Simulation summary

At the HSE level, the (100) surface of ScRu4Sn6 [I-42m] (10.2 Å film) shows a calculated bandgap energy of 0.00 eV.
According to HSE, PbCdSn2Te2Se2 [Pmmm] has a calculated bandgap energy of 0.00 eV.
According to r²SCAN, Co2NiPt7Cu6 [P1] has a calculated bandgap energy of 0.00 eV.
At the DFT-LDA level, a (100) film of Pd8Ag (about 8 Å thick ({110} on the underlying cubic axes)) shows a calculated bandgap energy of 0.00 eV.
At the HISS level, a (110)-oriented Ru<sub>2</sub>Sc<sub>3</sub>Mg surface [#123] (9.1 Å film) shows a calculated bandgap energy of 0.00 eV.
According to HSE, the (010) surface of SrCuMnSe3 [P21/m] (5.9 Å film) has a calculated bandgap energy of 0.00 eV.
At the WC level, AgSrBaB<sub>2</sub>S<sub>6</sub> [#8] shows a calculated bandgap energy of 0.00 eV.
At the mTASK level, the (001) surface of K2Pd3Te4 [Fmmm] (13.5 Å film) shows a calculated bandgap energy of 1.11 eV.
According to HSE, a slab cut parallel to the (101) plane of Ti<sub>4</sub>SiBi<sub>2</sub> (about 9 Å thick (on the ordered crystal's own axes), with Hf for the outermost Ti) has a calculated bandgap energy of 0.00 eV.
According to HSE, a slab cut parallel to the (101) plane of Pd<sub>3</sub>ScCa<sub>2</sub> (about 10 Å thick (on the ordered crystal's own axes), with Sr for the outermost Ca) has a calculated bandgap energy of 0.00 eV.
According to HSE, trigonal Rb<sub>2</sub>KTa<sub>3</sub>O<sub>9</sub> [P3m1] has a calculated bandgap energy of 3.85 eV.
According to HSEsol, a (010)-oriented AuLa<sub>4</sub>Br<sub>5</sub> surface [#12] (4.1 Å film) (remark: doubtful: the gap is so narrow that the bands may be crossed or inverted) has a calculated bandgap energy of 0.06 eV.
According to HSE, a (100)-oriented Ru<sub>3</sub>Nb surface [#139] (3.8 Å film) has a calculated bandgap energy of 0.00 eV. In the lab, bulk Ru3Nb (phase not stated) shows a band gap of 0 eV (a metal, no gap).
At the HSE level, Au<sub>3</sub>Pd<sub>4</sub>Ta<sub>2</sub> [#12] shows a calculated bandgap energy of 0.00 eV.
At the HSE level, a (11-20)-oriented Zn<sub>2</sub>MgP<sub>2</sub> surface [#164] (3.9 Å film) shows a calculated bandgap energy of 2.17 eV.
According to HSE12s, a (0001)-oriented Ag<sub>3</sub>Sc<sub>2</sub>Mg<sub>2</sub> surface [#166] (14.2 Å film) has a calculated bandgap energy of 0.00 eV.
At the HSE level, Ir<sub>3</sub>YB<sub>2</sub> [#191] shows a calculated bandgap energy of 0.00 eV.
According to HSE, a (110)-oriented ZnVHf<sub>2</sub> surface [#123] (6.9 Å film) has a calculated bandgap energy of 0.00 eV.
According to GGA-PBEsol, a (11-20) film of MnFe2Co (about 7 Å thick, with Pd for the outermost Mn) (remark: doubtful) has a calculated bandgap energy of 0.00 eV.
According to GGA-PBEsol, WMoSr<sub>2</sub>O<sub>8</sub> [#119] has a calculated bandgap energy of 4.12 eV.
At the HSE level, the (001) surface of scheelite-type ScVO4 [I41/a] (7.9 Å film) shows a calculated bandgap energy of 4.04 eV. Measurements on bulk ScVO4 (I41/amd) find an optical gap of 3.49 eV (77 K, lowest band of the luminescence excitation spectrum).
At the GGA-PBEsol level, a (110)-oriented Heusler InAg<sub>2</sub>Dy surface (4.9 Å film) shows a calculated bandgap energy of 0.00 eV.
At the DFT-LDA level, a (110)-oriented Al<sub>2</sub>Ag<sub>2</sub>Y surface [#129] (8.5 Å film) shows a calculated bandgap energy of 0.00 eV.
According to HSE, Sc<sub>4</sub>SiGeS<sub>2</sub> [#10] has a calculated bandgap energy of 0.00 eV.
At the BEEF-vdW level, the (001) surface of Mn [Cmcm] (13.1 Å film) (remark: doubtful) shows a calculated bandgap energy of 0.00 eV. As measured, bulk Mn (phase not stated) has a band gap of 0 eV (a metal, no gap).
At the optB88-vdW level, Zn2ZrSn3O10 [Cm] shows a calculated bandgap energy of 1.86 eV.
At the HISS level, the (11-20) surface of KMg2Cd2As3 [R-3m] (11.0 Å film) shows a calculated bandgap energy of 1.50 eV.
At the GGA-PBEsol level, a (001)-oriented CdPb<sub>2</sub>S<sub>3</sub> surface [#71] (12.1 Å film) shows a calculated bandgap energy of 1.07 eV.
According to HSE03, a (100)-oriented Al<sub>3</sub>Ga<sub>2</sub>Zn<sub>2</sub> surface [#12] (17.1 Å film) has a calculated bandgap energy of 0.00 eV.
According to HSE, a (110)-oriented Zr<sub>3</sub>CAs surface [#63] (10.0 Å film) has a calculated bandgap energy of 0.00 eV.
According to HSE, Ag<sub>2</sub>Sc<sub>2</sub>Sr<sub>2</sub>Te<sub>3</sub>Se<sub>3</sub> [#38] has a calculated bandgap energy of 1.37 eV.
At the HISS level, a (010)-oriented sodium carbodiimide surface [#12] (14.8 Å film) shows a calculated bandgap energy of 4.43 eV.